Crystal	Symmetry	Theory	Remark	Result	experiment
Be2VO3F3	C2	r2SCAN	without LO-TO splitting	highest zone-center phonon frequency 1049 cm-1	-
LiPtZnSb	No. 216	r2SCAN	-	density 9.89 g/cm³; energy above competing phases 179 meV/atom; cohesive energy 3.25 eV/atom; states at Fermi level 0.23 per eV per atom	-
NaSnTeI	No. 129	r²SCAN+rVV10	-	density 5.05 g/cm³; energy above competing phases 19 meV/atom; cohesive energy 3.00 eV/atom	-
TiCuSiAs	P4/nmm	r2SCAN	-	resistivity at 300 K of a square wire 8 nm wide in r2SCAN 47.8 μΩ cm	-
Pb2MgMoO6	No. 31	r2SCAN	-	density 8.02 g/cm³; energy above competing phases 40 meV/atom; cohesive energy 4.99 eV/atom	-
BaCuTeF	No. 129	r2SCAN	-	density 6.27 g/cm³; energy above competing phases -10 meV/atom; cohesive energy 4.41 eV/atom	-
α-LiSiON	-	r2SCAN	-	density 2.76 g/cm³; energy above competing phases -15 meV/atom; cohesive energy 5.51 eV/atom	-
Sn3SiO8	No. 65	a calculation of effective masses (r²SCAN on HSE06's structure, without spin-orbit coupling)	-	mean hole mass 1.74 mₑ; density-of-states mass of the electrons 0.26 mₑ; electron mass in the lightest direction 0.23 mₑ; electron mass in the heaviest direction 0.29 mₑ; electrons' distance to the next band at their edge 3.61 eV; density-of-states mass of the holes 1.67 mₑ	-
Ra3Pt2	No. 166	r2SCAN	-	net magnetic moment 0.0 μB/atom	-
Sr3CaH4Br4	No. 99	HSE06+D3	-	formation energy -1.6 eV/atom	-
sodium nickel fluoride	No. 221	r²SCAN+U	-	formation energy -2.5 eV/atom	-
BaAg2Te2	No. 12	r2SCAN	-	net magnetic moment 0.0 μB/atom	-
PaGe	Fm-3m	r2SCAN	-	density 10.14 g/cm³; energy above competing phases 22 meV/atom; cohesive energy 5.65 eV/atom; states at Fermi level 1.41 per eV per atom	-
FeAuSe2	No. 122	HSE06	-	calculated least direct gap 1.36 eV	-
RbNaTe	No. 62	G0W0@r²SCAN (with r²SCAN's spin-orbit coupling added)	-	calculated least direct gap by G0W0 with spin-orbit coupling 3.67 eV; calculated excess of the least direct gap over the band gap by G0W0 with spin-orbit coupling 0.00 eV	-
Li7Cu2Au2Si4	No. 111	r2SCAN	-	density 5.61 g/cm³; energy above competing phases 32 meV/atom; cohesive energy 3.30 eV/atom; states at Fermi level 0.26 per eV per atom	-
aluminum tantalate	No. 12	a learned potential, quasi-harmonic to first order, on a structure that the potential relaxed and DFT didn't	-	mean linear thermal expansion at 300 K by a learned potential 3.0 10⁻⁶/K; mean linear thermal expansion from 300 to 1000 K by a learned potential 4.3 10⁻⁶/K; mean Grüneisen parameter at 300 K by a learned potential 0.73; thermal pressure coefficient at 300 K by a learned potential 1.80 MPa/K	-
Zr2CuP2	No. 194	PBEsol	-	formation energy -1.1 eV/atom	-
zinc-blende cadmium selenide	-	r²SCAN+rVV10	-	Debye mean of the sound speeds 1.79 km/s; highest sound speed in any direction 3.85 km/s; lowest sound speed in any direction 1.19 km/s; acoustic impedance of a polycrystal 20.3 MRayl; least lattice thermal conductivity at 300 K by Cahill's model 0.39 W/(m K)	CdSe (P63mc): mean speed of sound = 1.831 km/s (polycrystal, 295 K, ultrasonic pulse-echo)
SrIr2Ge2	No. 139	r2SCAN	-	density 10.77 g/cm³; energy above competing phases -96 meV/atom; cohesive energy 5.48 eV/atom; states at Fermi level 0.23 per eV per atom	-
NiZn	No. 51	PBEsol	-	net magnetic moment 0.0 μB/atom	-
SrMg2In	No. 63	r2SCAN	-	volume 29 Å³/atom	-
CsAuS	No. 63	G0W0@r²SCAN, before the exciton	-	calculated band gap by G0W0, before the exciton 3.41 eV	-
BiGeSbO6	No. 149	r2SCAN	-	mean electron effective mass 0.45 m_e	-